CuCNS (P6₃mc, no. 186) by HSE06 => unit-cell parameter a 3.888 Å, c 10.94 Å, crystallographic density Dx 2.819 g/cm^3, mean nearest-neighbor separation 1.476 Å, shortest bond length from S to its first coordination sphere 1.656 Å, longest S–X distance (X = first-shell neighbor) 1.656 Å; vs experiment: a = 3.856, c = 10.97 Å (β, 2H, single crystal, X-ray diffraction); CuCNS (phase not stated): density = 2.85 g/cm³ (described as amorphous powder)
V₂B (I4/mcm, no. 140), P = 10 GPa by r2SCAN => unit-cell parameter a 5.269 Å, c 4.348 Å, crystallographic density Dx 6.202 g/cm^3, mean nearest-neighbor separation 2.224 Å, shortest bond length from V to its first coordination sphere 2.250 Å, longest V–X distance (X = first-shell neighbor) 2.786 Å
Pt2Ge3Se5 (R-3m) by r2SCAN => unit-cell parameter a 3.866 Å, c 46.12 Å, crystallographic density Dx 8.368 g/cm^3, mean nearest-neighbor separation 2.682 Å, shortest bond length from Pt to its first coordination sphere 2.620 Å, longest Pt–X distance (X = first-shell neighbor) 2.629 Å
Ti₂MoN₃ (Immm, no. 71), P = 12 GPa by r2SCAN => unit-cell parameter a 2.945 Å, b-axis lattice constant 4.213 Å, c 9.057 Å, crystallographic density Dx 6.906 g/cm^3, mean nearest-neighbor separation 2.078 Å, shortest bond length from N to its first coordination sphere 2.056 Å
ordered Mg₀.₅Cd₀.₅S₀.₅Te₀.₂₅Se₀.₂₅ (Pm, no. 6) by HSE06 => unit-cell parameter a 6.915 Å, b-axis lattice constant 4.282 Å, c 7.370 Å, crystallographic density Dx 4.140 g/cm^3, mean nearest-neighbor separation 2.533 Å, ∠(a, c) of the conventional cell 90.14 °
Gd₂Pd₆In (P-3m1, no. 164), +0.75% [0001] uniaxial strain by PBEsol => unit-cell parameter a 5.648 Å, c 6.048 Å, crystallographic density Dx 10.61 g/cm^3, mean nearest-neighbor separation 2.675 Å, shortest bond length from Gd to its first coordination sphere 2.936 Å, longest Gd–X distance (X = first-shell neighbor) 3.484 Å
PbH₃Br (Cmc2₁, no. 36) by HSE06+D3 => unit-cell parameter a 7.827 Å, b-axis lattice constant 5.902 Å, c 8.795 Å, crystallographic density Dx 4.743 g/cm^3, mean nearest-neighbor separation 1.953 Å, shortest bond length from Br to its first coordination sphere 2.842 Å
Fe₄NiGa₂ (R-3m, no. 166), (0001) biaxial strain, ε = -0.75% by PBEsol => unit-cell parameter a 3.976 Å, c 17.62 Å, crystallographic density Dx 8.705 g/cm^3, mean nearest-neighbor separation 2.419 Å, shortest bond length from Fe to its first coordination sphere 2.372 Å, longest Fe–X distance (X = first-shell neighbor) 2.887 Å
CdHgZn₄Te₆ (P3m1, no. 156) by r2SCAN => unit-cell parameter a 4.411 Å, c 21.94 Å, crystallographic density Dx 6.018 g/cm^3, mean nearest-neighbor separation 2.691 Å
silica (P2₁, no. 4) by PBEsol (remark: doubtful) => unit-cell parameter a 5.007 Å
La₂LuNiAl₃Ge₂ (Amm2, no. 38), +2% [010] uniaxial strain by r2SCAN => unit-cell parameter a 4.152 Å, b-axis lattice constant 13.20 Å, c 6.944 Å, crystallographic density Dx 6.440 g/cm^3, mean nearest-neighbor separation 2.723 Å, shortest bond length from Ni to its first coordination sphere 2.598 Å
FeSeO (P2₁/c, no. 14), P = 15 GPa by HSE06 => unit-cell parameter a 5.196 Å, b-axis lattice constant 5.092 Å, c 5.210 Å, crystallographic density Dx 7.491 g/cm^3, mean nearest-neighbor separation 1.884 Å, shortest bond length from O to its first coordination sphere 1.831 Å
ordered In₀.₁₂₅Ga₀.₈₇₅Te₀.₂₅Se₀.₇₅ (P3m1, no. 156), (0001) biaxial strain, ε = +1.6% by HSE06+D3 => unit-cell parameter a 3.928 Å, c 33.41 Å, crystallographic density Dx 4.953 g/cm^3, mean nearest-neighbor separation 2.519 Å, shortest bond length from Ga to its first coordination sphere 2.449 Å, longest Ga–X distance (X = first-shell neighbor) 2.623 Å
Li₂CdSTe (P3m1, no. 156), (0001) biaxial strain, ε = +3% by HSE06 => unit-cell parameter a 4.432 Å, c 6.832 Å, crystallographic density Dx 4.087 g/cm^3, mean nearest-neighbor separation 2.651 Å, shortest bond length from Cd to its first coordination sphere 2.521 Å, longest Cd–X distance (X = first-shell neighbor) 2.824 Å
CrSb₃Se₆S₂ (C2/m, no. 12) by r2SCAN+rVV10 => unit-cell parameter a 12.91 Å, b-axis lattice constant 7.502 Å, c 7.467 Å, crystallographic density Dx 5.360 g/cm^3, mean nearest-neighbor separation 2.569 Å, ∠(a, c) of the conventional cell 125.1 °
Zr4TaN4 (I4/m), +3% biaxial strain in the (001) plane by r2SCAN => unit-cell parameter a 7.303 Å, c 4.573 Å, crystallographic density Dx 8.195 g/cm^3, mean nearest-neighbor separation 2.274 Å, shortest bond length from Ta to its first coordination sphere 2.267 Å, longest Ta–X distance (X = first-shell neighbor) 2.267 Å
scotlandite (lead sulfite) by r2SCAN => unit-cell parameter a 4.506 Å, b-axis lattice constant 5.341 Å, c 6.353 Å, crystallographic density Dx 6.490 g/cm^3, mean nearest-neighbor separation 1.742 Å, ∠(a, c) of the conventional cell 106.0 °; vs experiment: a = 4.542, b = 5.333, c = 6.413 Å (single crystal, X-ray diffraction, on the paper's own axes), density = 6.456 g/cm³ (scotlandite, calculated from X-ray cell)
Cu₂FeAlO₄ (P-3m1, no. 164) by r2SCAN => unit-cell parameter a 2.866 Å, c 11.41 Å, crystallographic density Dx 5.603 g/cm^3, mean nearest-neighbor separation 1.867 Å
Ti₃Sn₂N₅ (C2/m, no. 12), (010) biaxial strain, ε = -3% by r2SCAN => unit-cell parameter a 11.89 Å, b-axis lattice constant 3.127 Å, c 7.541 Å, crystallographic density Dx 6.303 g/cm^3, mean nearest-neighbor separation 2.018 Å, shortest bond length from Sn to its first coordination sphere 2.083 Å
cobalt monoboride (I4₁/amd, no. 141) by r2SCAN => unit-cell parameter a 2.929 Å, c 14.25 Å, crystallographic density Dx 7.578 g/cm^3, mean nearest-neighbor separation 1.920 Å; vs experiment: CoB (orthorhombic, Pnma): density = 7.25 g/cm³
YAg₂Ga₂ (I4/mmm, no. 139), P = 10 GPa by r2SCAN => unit-cell parameter a 4.126 Å, c 10.50 Å, crystallographic density Dx 8.248 g/cm^3, mean nearest-neighbor separation 2.566 Å, shortest bond length from Ag to its first coordination sphere 2.533 Å, longest Ag–X distance (X = first-shell neighbor) 2.533 Å
Pu₂SOF₂ (P-4m2, no. 115) by PBEsol => unit-cell parameter a 4.103 Å, c 5.917 Å, crystallographic density Dx 9.574 g/cm^3, mean nearest-neighbor separation 2.498 Å
ordered Sn₀.₅Si₃.₅C (Cm, no. 8), (001) biaxial strain, ε = -1.6% by r2SCAN => unit-cell parameter a 11.79 Å, b-axis lattice constant 3.566 Å, c 8.912 Å, crystallographic density Dx 3.398 g/cm^3, mean nearest-neighbor separation 2.104 Å, shortest bond length from Si to its first coordination sphere 1.903 Å
NaAcPb2S4 (Fmmm) by HSE06 => unit-cell parameter a 8.435 Å, b-axis lattice constant 8.437 Å, c 12.01 Å, crystallographic density Dx 6.162 g/cm^3, mean nearest-neighbor separation 2.977 Å
MnCu₂ (Cmcm, no. 63) by r2SCAN (remark: doubtful) => unit-cell parameter a 8.074 Å, mean bond length between the Mn site and its 12 nearest neighbours 2.643 Å
NbAs (I41md), -1.5% uniaxial strain along [110] by r2SCAN => unit-cell parameter a 3.429 Å, c 11.88 Å, crystallographic density Dx 7.980 g/cm^3, mean nearest-neighbor separation 2.602 Å, shortest bond length from As to its first coordination sphere 2.602 Å, longest As–X distance (X = first-shell neighbor) 2.634 Å; vs experiment: unstrained NbAs (I41md): a = 3.452, c = 11.68 Å (diffraction); unstrained NbAs (tetragonal, I41md): density = 7.93 g/cm³
CaBi2HfO6 (P-6m2) by HSE06 => unit-cell parameter a 3.759 Å, c 12.71 Å, crystallographic density Dx 7.820 g/cm^3, mean nearest-neighbor separation 2.148 Å
TlMn₃F₇ (Imma, no. 74) by PBE+U => unit-cell parameter a 7.406 Å, b-axis lattice constant 11.51 Å, c 7.846 Å
Ba₄P₂S (Fd-3m, no. 227) by r2SCAN => unit-cell parameter a 13.34 Å, crystallographic density Dx 3.601 g/cm^3, mean nearest-neighbor separation 3.153 Å
CuNbMo14 (Cmmm) by r2SCAN => unit-cell parameter a 6.309 Å, b-axis lattice constant 8.914 Å, c 8.892 Å, crystallographic density Dx 9.961 g/cm^3, mean nearest-neighbor separation 2.704 Å, shortest bond length from Mo to its first coordination sphere 2.693 Å
ordered CdS₀.₂Se₀.₂Te₀.₆ (Cm, no. 8), (001) biaxial strain, ε = +3% by HSE06 => unit-cell parameter a 24.08 Å, b-axis lattice constant 4.618 Å, c 6.050 Å, crystallographic density Dx 5.410 g/cm^3, mean nearest-neighbor separation 2.708 Å, shortest bond length from Cd to its first coordination sphere 2.579 Å
PbCd2SeTe2 (P3m1), at 2 GPa by HSE06 => unit-cell parameter a 4.499 Å, c 23.84 Å, crystallographic density Dx 6.088 g/cm^3, mean nearest-neighbor separation 2.784 Å, shortest bond length from Te to its first coordination sphere 2.766 Å, longest Te–X distance (X = first-shell neighbor) 3.196 Å